Calculated properties

At the SCAN+rVV10 level, HfTiV2Ge2 in No. 107 shows a volume of 15.4 A^3/atom.
At the AM05 level, MgZr3Ir2NiAl2 in Amm2 shows a volume of 16.9 A^3/atom.
According to rVV10, Mo3S2Se4 in No. 164 has a volume of 20.2 A^3/atom.
According to PET-MAD-S 1.6 (machine-learned potential), CdZnSSe in No. 115 has a volume of 23.9 A^3/atom.
According to MS0, CsCl-type CsI in Pm-3m has a volume of 50.3 A^3/atom. In experiments on it, the volume is 47.62 Å³/atom (diffraction).
According to r2SCAN, Al4GaN4As in No. 44 has a volume of 12.5 A^3/atom.
According to r2SCAN, RuCo3Ni2 in P3m1 has a volume of 11.3 A^3/atom.
At the PET-OMAD-S (machine-learned potential) level, LiMgAs in F-43m shows a volume of 19.4 A^3/atom.
According to LDA, dinickel germanide in No. 194 has a volume of 11.2 A^3/atom.
At the PET-OMAD-S (machine-learned potential) level, KBiSTe in No. 160 shows a volume of 31.1 A^3/atom.
According to SevenNet-l3i5 (machine-learned potential), CsK2Na2H5 in No. 12 has a volume of 22.5 A^3/atom.
According to PBEsol, ScIn2AlN4 in No. 38 (at a pressure of 15 GPa) has a volume of 12.7 A^3/atom.